Calculated properties

Task: estimate the r2SCAN+rVV10 result for Hf3Te2 (I4/mmm, #139).
Answer: calculated band gap 0.0 eV

Q: What does PBEsol give for MoHf2Sb (P4/mmm, #123)?
A: The compression modulus is 149 GPa.

Q: What does PBEsol give for TaNb3AsBi3 (Pmm2) (+1.2% uniaxial strain along [010]) (remark: without LO-TO splitting)?
A: The ω_max(Γ) is 240 cm⁻¹.

Task: estimate the BEEF-vdW result for Ta3CN2 (Ima2, #46).
Answer: density of states N(E) averaged over approximately EF ± 0.4 eV 0.233 states/eV per atom

Task: estimate the HSE06 result for IrYSi3 (I4mm, #107).
Answer: lowest zone-center optical phonon frequency (negative if imaginary) 117.2 cm⁻¹

Q: What does r2SCAN give for PtRbH2 (Cmcm, #63)?
A: The lowest zone-center optical phonon frequency (negative if imaginary) is 18.99 cm⁻¹.

Task: estimate the HISS result for Ca2Sb (P4/nmm, #129).
Answer: mean atomic volume 32 Å^3/atom
In experiments on Ca2Sb (I4mm), the volume is 30.04 Å³/atom (diffraction).

Q: What does HSE06 give for Al3IrFe2 (P4/mmm, #123)?
A: The magnetic moment is 0.8 μ_B/atom.

Q: What does PBEsol give for ordered Hf0.5Zr0.5O2 (I-4m2, #119)?
A: The lowest zone-center optical phonon frequency (negative if imaginary) is 124.8 cm⁻¹, the directionally averaged lattice thermal conductivity κL at 300 K is 13.75 W/(m K), the 300 K lattice thermal conductivity (LTC) transverse to the c axis is 17.07 W/(m K), the κL along the c axis at 300 K is 7.092 W/(m K) and the κl,avg (300 K, no isotope scattering) is 13.84 W/(m K).

Q: What does LDA give for ordered AlP0.5Sb0.5 (R3m, #160) (at 2 gigapascals)?
A: The calculated band gap is 0.2 eV.

Task: estimate the LDA result for ZnCu2Hf (P4/mmm, #123) (lattice parameters set to HfIr2Zn values) (remark: doubtful).
Answer: average band velocity magnitude at EF 3.524 10⁵ m/s

Task: estimate the vdW-DF3-opt1 result for In2Rh3S2 (R-3m, #166).
Answer: density of states N(E) averaged over approximately EF ± 0.2 eV 0.469 states/eV per atom

Task: estimate the MS2 result for In4P2AsSb (P3m1, #156) (remark: doubtful: it includes the strain energy of another functional's geometry).
Answer: ΔEf -0.2 eV per atom

Q: What does PBEsol give for RuNb2 (P4/mmm, #123)?
A: The lattice parameter a is 3.185 angstrom, the c is 9.538 angstrom, the crystallographic density Dx is 9.845 g cm⁻³, the average nearest-neighbor distance ⟨dNN⟩ is 2.745 angstrom and the avg. distance from Nb to its 8 NNs is 2.760 angstrom.

Q: What does HSE06 give for AlGaSc2N4 (P4/mmm, #123) (at 4.5 gigapascals)?
A: The calculated Eg^dir is 1.909 eV.

Task: estimate the SCAN result for SnSiSSe3 (P3m1, #156) (lattice parameters set to SnGeSSe3 values).
Answer: calculated Eg^dir 1.368 eV

Task: estimate the r2SCAN+D3(BJ)-ATM result for RbClF6 (R-3m, #166).
Answer: directionally averaged hole effective mass (harmonic mean) 4.560 m₀

Task: estimate the HSE06 result for Pd (Fm-3m) (-1.6% biaxial strain in the (110) plane).
Answer: mean atomic volume 15 Å^3/atom
Experimentally, unstrained Pd (Fm-3m) has a volume of 14.75 Å³/atom (diffraction).

Q: What does PET-OMat-S (machine-learned potential) give for ZrSi2 (Cmcm) (-2% biaxial strain in the (001) plane) (remark: without LO-TO splitting)?
A: The ω_max(Γ) is 426 cm⁻¹.

Q: What does MACE-MPA-0 (machine-learned potential) give for TiZrBa2N4 (P4mm, #99) (+2.4% biaxial strain in (001), no Poisson relaxation)?
A: The total energy per atom referenced to zero strain is 15.89 meV per atom and the average in-plane stress (tensile positive) is 5.708 GPa.

Q: What does LDA give for In5PBi2Sb2 (R3m, #160)?
A: The calculated band gap is 0.0 eV.

Q: What does PBEsol give for Al3Ga3P2Sb4 (P3m1, #156) ([11-20] axis strained uniaxially by -0.75%)?
A: The lowest zone-center optical phonon frequency (negative if imaginary) is 29.88 cm⁻¹.

Task: estimate the SevenNet-l3i5 (machine-learned potential) result for AgLiYBa (I4/mmm, #139).
Answer: ΔEf -0.1 eV per atom

Task: estimate the PBEsol result for Pt3W (I4/mmm, #139) (at 5 gigapascals) (remark: without LO-TO splitting).
Answer: ω_max(Γ) 190 cm⁻¹